DFT results

1. Ga6PNAs3Sb in Cm, #8: PET-MAD-S 1.6 (machine-learned potential) mean atomic volume 21 Å^3/atom
2. Ga2Al3As4Sb in R3m, #160: GGA-PBEsol mean atomic volume 24 Å^3/atom
3. Pt2NiTe3 in C2/m, #12: GGA-PBEsol mean atomic volume 22 Å^3/atom
4. Ba2ZrPbO6 in P4/mmm: r²SCAN mean atomic volume 15 Å^3/atom
5. BaSrNb6O12 in R3m, #160: GGA-PBEsol mean atomic volume 12 Å^3/atom
6. In2Ga3AlAs3P3 in Cm: MACE-MPA-0 (machine-learned potential) mean atomic volume 24 Å^3/atom
7. ScCoTe in F-43m, #216: GGA-PBEsol mean atomic volume 18 Å^3/atom
8. ordered Ta0.4Nb0.6N in Amm2, #38: PET-MAD-S 1.6 (machine-learned potential) mean atomic volume 11 Å^3/atom
9. W3PdGe2Si3 in Fmm2, #42: GGA-PBE mean atomic volume 15 Å^3/atom
10. InSc2N3 in P-3m1, #164: PET-OMAD-S (machine-learned potential) mean atomic volume 12 Å^3/atom
11. Ag3Sb in Pmmn, #59: GGA-PBE mean atomic volume 20 Å^3/atom [observed: volume 19.03 Å³/atom (diffraction)]
12. Ti2Cu in I4/mmm, #139: PET-OMat-S (machine-learned potential) mean atomic volume 15 Å^3/atom
13. CsSbWO6 in Imma, #74: PET-MAD-S 1.6+D3(BJ) (machine-learned potential) mean atomic volume 15 Å^3/atom
14. CsK3Ag2Bi2 in Pm, #6: GGA-PBE mean atomic volume 39 Å^3/atom
15. GaAlNAs in R3m, #160: GGA-PBEsol mean atomic volume 16 Å^3/atom
16. ordered Sc0.5Al0.5N in P4/mmm, #123: GGA-PBE mean atomic volume 10 Å^3/atom
17. In8N2SbPAs4 in P1, #1: GGA-PBE mean atomic volume 27 Å^3/atom
18. baddeleyite titanium dioxide: GGA-PBE mean atomic volume 10 Å^3/atom [observed: volume 8.68 Å³/atom (diffraction)]
19. Al3GaP4 in P-43m: PET-MAD-S 1.6 (machine-learned potential) mean atomic volume 20 Å^3/atom
20. Cd4Hg4Te3SSe4 in R3m, #160: GGA-PBE mean atomic volume 33 Å^3/atom
21. Al5GaPN5 in Cm: GGA-PBEsol mean atomic volume 12 Å^3/atom
22. BaPb2As2O8 in P1: SevenNet-0 (machine-learned potential) mean atomic volume 16 Å^3/atom
23. MnNiS2 in R-3m: DFT-LDA mean atomic volume 13 Å^3/atom
24. ordered Ta0.5Nb0.5Al3 in C2/m, #12: GGA-PBEsol mean atomic volume 16 Å^3/atom
25. AsI3 in R-3: MACE-MPA-0+D3(BJ) (machine-learned potential) mean atomic volume 36 Å^3/atom [observed: volume 40.19 Å³/atom (diffraction)]
26. AlIn2GaAs3P in Cm, #8: PET-OMat-S+D3(BJ) (machine-learned potential) mean atomic volume 25 Å^3/atom
27. FeNi5Ga2N2 in I4/mmm: PET-OMat-S (machine-learned potential) mean atomic volume 11 Å^3/atom
28. Fe4NiPd3B8 in Cm: GGA-PBE mean atomic volume 9 Å^3/atom
29. NbSiAs in P4/nmm: PET-MAD-S 1.6 (machine-learned potential) mean atomic volume 16 Å^3/atom [observed: volume 16.04 Å³/atom (diffraction)]
30. ordered In0.75Ga0.25N in P3m1, #156: GGA-PBEsol mean atomic volume 14 Å^3/atom
31. AuCuAl4 in Cmme, #67: EAM (force field) mean atomic volume 17 Å^3/atom
32. In3AlGa2N6 in Cm: GGA-PBEsol mean atomic volume 13 Å^3/atom